Simulation summary

tetragonal Ni₅Ga₄Al in No. 123 was studied in SevenNet-0 (machine-learned potential) (remark: doubtful: it relaxed to a cell whose proportions differ from the given one's by over 8%), where its average volume per atom equals 12.4 Å^3/atom.

Within SG4, monoclinic WAlSe₄ in No. 12 is found to have an average volume per atom of 20.4 Å^3/atom.

tetragonal MoPtNi₂ in No. 119 was studied in DFT (PBEsol), where its average volume per atom equals 12.7 Å^3/atom.

Within SevenNet-l3i5 (machine-learned potential), tetragonal Co₅Sb₄ in No. 87 is found to have an average volume per atom of 16.9 Å^3/atom.

Within HSE06 hybrid DFT, tetragonal Pb₄SnTe₅ in No. 139 is found to have an average volume per atom of 34.1 Å^3/atom.

rhombohedral Ba₂Pt₆GaAs in No. 166 was studied in r2SCAN meta-GGA, where its average volume per atom equals 21.9 Å^3/atom.

rhombohedral ScCl₃ in No. 148 was studied in DFT-LDA, where its average volume per atom equals 23.2 Å^3/atom. When it is measured, the volume is 26.11 Å³/atom (293 K, diffraction).

monoclinic InGa₄P₂N₂Sb in No. 8 was studied in DFT (PBEsol), where its average volume per atom equals 18.4 Å^3/atom.

hexagonal HfNiAl in No. 189 was studied in r2SCAN meta-GGA, where its average volume per atom equals 15.4 Å^3/atom.

orthorhombic La₃IrAu in No. 63 was studied in r2SCAN meta-GGA, where its average volume per atom equals 30.4 Å^3/atom.

Within MS1, tetragonal K₂AgBr₅ in No. 107 is found to have an average volume per atom of 34.5 Å^3/atom.

Sn3CdTe4 in Cmmm was studied in DFT (PBEsol), where its average volume per atom equals 29.8 Å^3/atom.

Within r²SCAN+D3(BJ)-ATM, Ba2ScSnO6 in P4/mmm is found to have an average volume per atom of 14.3 Å^3/atom.

Within PET-OMAD-S (machine-learned potential), hexagonal CaMg₆Zn₆ in No. 191 is found to have an average volume per atom of 18.4 Å^3/atom.

Within PBEsol0, wurtzite InSb is found to have an average volume per atom of 33.7 Å^3/atom. Measurements on InSb (F-43m) find a volume of 33.85 Å³/atom (diffraction).

Ir2IBr5 in P1 was studied in rVV10, where its average volume per atom equals 28.2 Å^3/atom.

Within DFT (PBEsol), orthorhombic NbCoGe in No. 62 is found to have an average volume per atom of 13.7 Å^3/atom.

rhombohedral NiSnSb in No. 166 was studied in rMS-RPBEl, where its average volume per atom equals 20.7 Å^3/atom.

Within DFT (PBEsol), tetragonal CsRb₃Te₂Cl₈Br₄ in No. 115 is found to have an average volume per atom of 31.7 Å^3/atom.

orthorhombic Ag₃AsS₄ in No. 31 was studied in PET-OMAD-S (machine-learned potential), where its average volume per atom equals 21.8 Å^3/atom. Experiment gives Ag3AsS4 (Pmn21) a volume of 22.33 Å³/atom (diffraction).

Ba2Mg3Pt2 in C2/m was studied in DFT (PBEsol), where its average volume per atom equals 25.5 Å^3/atom.

tetragonal Rb₂TeCl₆ in No. 87 was studied in PET-MAD-S 1.6+D3(BJ) (machine-learned potential), where its average volume per atom equals 29.2 Å^3/atom. Experiment gives Rb2TeCl6 (Fm-3m) a volume of 29.77 Å³/atom (diffraction).

orthorhombic MgLa₃Pt₂AuIn₂ in No. 38 was studied in r2SCAN meta-GGA, where its average volume per atom equals 24.3 Å^3/atom.

orthorhombic Ru₂In₃Pb in No. 69 was studied in HSE06 hybrid DFT, where its average volume per atom equals 21.4 Å^3/atom.

Within HSE06 hybrid DFT, trigonal MgPb₂SSe₂ in No. 156 is found to have an average volume per atom of 25.4 Å^3/atom.

Pd5Ni7 in Cmmm was studied in PET-OMat-S (machine-learned potential), where its average volume per atom equals 12.8 Å^3/atom.

rhombohedral Mg₂LaAu₄Zn in No. 166 was studied in PET-MAD-S 1.6 (machine-learned potential), where its average volume per atom equals 20.2 Å^3/atom.

Within DFT (PBEsol), cubic MoMnFeGa in No. 216 is found to have an average volume per atom of 12.1 Å^3/atom.

trigonal Tl₂ZrF₆ in No. 164 was studied in PET-OMAD-S (machine-learned potential), where its average volume per atom equals 17.2 Å^3/atom.

Within HISS, orthorhombic CaNiSi₂ in No. 63 is found to have an average volume per atom of 17.2 Å^3/atom.

Au3Cu4 in Fmmm was studied in r2SCAN meta-GGA, where its average volume per atom equals 14.1 Å^3/atom.

tetragonal FePt₄Pd₄ in No. 139 was studied in PET-OMat-S (machine-learned potential), where its average volume per atom equals 15.1 Å^3/atom.